Calculated properties

At the DFT (r2SCAN) level, trigonal barium disilicide shows a bulk modulus of 55 GPa. As measured, BaSi2 (Pnma) has a bulk modulus of 27.9 GPa.